Sn₄TiS₄Se₆ (P3m1), (0001) in-plane biaxial strain of +2.25% | vdW-DF3-opt1 | volume: 24.2 Å3/atom
La₂TlO₄F (C2/m) | SevenNet-0 (machine-learned potential) | formation energy from the elements: -2.67 eV/atom
Ga₈P₄As₃Sb (P3m1) | r²SCAN-L | volume: 22.2 Å3/atom
CaAg₄P₂ (calcium silver phosphide) (Cmmm), (001) in-plane biaxial strain of -0.8% | PET-MAD-S 1.6 (machine-learned potential) | volume: 18.3 Å3/atom
W-Au-Pd compound W₂AuPd₃ (Pmm2) | r²SCAN+D3(BJ)+SOC | computed bandgap energy: 0.00 eV
PtNi₃O₆ (platinum nickel oxide) (R3) | DFT-r2SCAN | volume: 9.7 Å3/atom
ScHf2N2 (Immm) | DFT (LDA) | electronic DOS in a window of about ±0.2 eV centered on the Fermi energy: 0.501 states/eV per atom
Sc-Pt-Al-Ga compound Sc₆Pt₄AlGa (C2/m) | optB88-vdW (remark: doubtful: it includes the strain energy of another functional's geometry) | energy relative to the composition-weighted average of Sc₃Pt₂Al and Sc₃Pt₂Ga in their Immm forms: 0.762 meV atom⁻¹
Ti-Ru-In compound TiRu₂In (Fm-3m) | DFT-PBEsol | Debye temperature from elastic constants: 376.4 K
WVN (P3m1) | DFT-PBEsol | volume: 11.2 Å3/atom
WRu2Co (P4/mmm) | PET-OMat-S (machine-learned potential) | incompressibility: 277 GPa
MgIn2ZrN4 (I-42m) | r²SCAN+D3(BJ)-ATM | static dielectric constant κ: 11.1
Ge₃Si₂C (I-4m2) | DFT-PBEsol (remark: without LO-TO splitting) | highest phonon wavenumber at q = 0 (without LO–TO splitting): 537 cm⁻¹
Cu4ZrS4 (I-42m) | DFT-HSE06 | computed smallest direct gap: 2.950 eV
CdBeSSe (Pmn2₁), (001) in-plane biaxial strain of +0.8% | DFT-r2SCAN | longest Be–neighbour distance in the first coordination sphere: 2.329 Å | perpendicular strain ε_⊥ along the (001) normal: -0.564 %
wurtzite CdSe | DFT-r2SCAN | volume: 28.9 Å3/atom [experiment: volume 28.05 Å³/atom (diffraction)]
ordered Sn₀.₁₂₅Ge₀.₆₂₅Si₀.₂₅ (Cmm2), (001) in-plane biaxial strain of +4.5% | DFT-r2SCAN | longest Ge–neighbour distance in the first coordination sphere: 2.626 Å | perpendicular strain ε_⊥ along the (001) normal: -3.356 %
ZrTiSb (zirconium titanium antimonide) (P4/nmm) | DFT-r2SCAN | ρλ product along [001]: 32.29 10⁻¹⁶ Ω m²
L12 NbRu₃ | DFT (LDA) | volume: 14.0 Å3/atom
MnP-type NiSi (Pnma), -1% uniaxial strain along [001] | DFT-HSE06 | computed bandgap energy: 0.00 eV [experiment: unstrained NiSi (Pnma): band gap 0 eV (a metal, no gap)]
TaSi4C4Sn (P3m1) | r²SCAN-L | electronic DOS in a window of about ±0.2 eV centered on the Fermi energy: 0.382 states/eV per atom
TlTeO3F (P21/m) | DFT-r2SCAN | relative permittivity ε_r (electronic contribution, averaged over directions): 3.981 | directionally averaged long-wavelength refractive index: 1.995
GaB₂P₃ (P3m1), 4 GPa | DFT-PBEsol | computed bandgap energy: 0.00 eV
Sc₂TiZnN (scandium titanium zinc nitride) (P4/mmm) | DFT-PBEsol (remark: without LO-TO splitting) | highest phonon wavenumber at q = 0 (without LO–TO splitting): 588 cm⁻¹